Simulation summary

- chromium manganese oxide (CrMn$_2$O$_6$), two-dimensional (2D) nanosheet: HSE06 calculated E$_g$ 2.03 eV
- CaMg2WO6 (space group P21/c): HSE06@PBE calculated E$_g$ 4.88 eV
- Ge$_2$Si$_3$Sn (space group P3m1, No. 156), (11-20) slab, 4.0 Å film with H-terminated surfaces: PBEsol calculated E$_g$ 1.93 eV
- rock-salt HfN, (0 0 1) slab, d$_{slab}$ = 13.5 Å: r²SCAN calculated E$_g$ 0.00 eV [observed: bulk HfN (Fm-3m): band gap 0 eV (a metal, no gap)]
- ordered CdSe$_{0.75}$S$_{0.25}$ (space group P-43m, No. 215): LDA calculated E$_g$ 0.47 eV
- HgZnSeTe (space group R3m), (11-20) surface, 4.4 Å film: PBE calculated E$_g$ 1.75 eV
- InGaAl2N4(100) slab (space group I-4), 4.6 Å film: PBEsol calculated E$_g$ 0.83 eV
- magnesium aluminum boride (MgAlB$_4$) (space group Immm, No. 71): LDA calculated E$_g$ 0.00 eV [observed: MgAlB4 (phase not stated): band gap 0 eV (a metal, no gap)]